When bismuth replacing silicon in hexagonal tungsten disilicide (1 out of 18) is calculated with r2SCAN, the lattice constant a is 4.651 Å, the lattice constant c is 6.689 Å, the mean distance from the doped site to its 10 nearest neighbours is 2.766 Å and the change in volume per atom is 4.311 %. We ran PBEsol on Ba5Cr5O14 [P-3m1] (remark: not the ground state) and found that its elastic constant C13 is 65.44 GPa, its elastic constant C33 is 238.3 GPa, its elastic constant C44 is 38.09 GPa, its largest spin moment on one atom is 2.009 μB and its Poisson's ratio (Hill average) is 0.309. In experiments on it, the ordered moment is 0.9 μB (5-layer polytype, for Cr, 5 K, neutron powder diffraction). When an orthorhombic SrGa2Al(010) slab [Pnma] (10.4 Å thick layer) is calculated with HSE06 (remark: doubtful), the density of states within about 0.2 eV of the Fermi level is 0.325 states/eV per atom. When an orthorhombic tungsten diphosphide(100) slab [Cmc2_1] (4.7 Å thick layer) is calculated with r2SCAN (remark: doubtful), the density of states within about 0.2 eV of the Fermi level is 0.578 states/eV per atom. When MnAlTe4 [P2/m] is calculated with PBEsol+DMFT, the largest lasting moment of a d shell in the paramagnet is 3.240 μB and the largest instantaneous moment of a d shell is 3.446 μB. When neutral arsenic on the antimony site (site 1 of 2) in tetragonal In4AsSb3 [I-42m] (32-atom cell, chemical potentials of the pure elements) is calculated with r2SCAN, the defect formation energy is -0.1 eV. When monoclinic SnGeSTe [Pm] is calculated with LDA, the mean electron mass is 0.26 electron masses. When NaCl-type indium arsenide is calculated with r2SCAN+SOC, the density of states within about 0.2 eV of the Fermi level is 0.537 states/eV per atom and the mean Fermi velocity is 7.718 10⁵ m/s.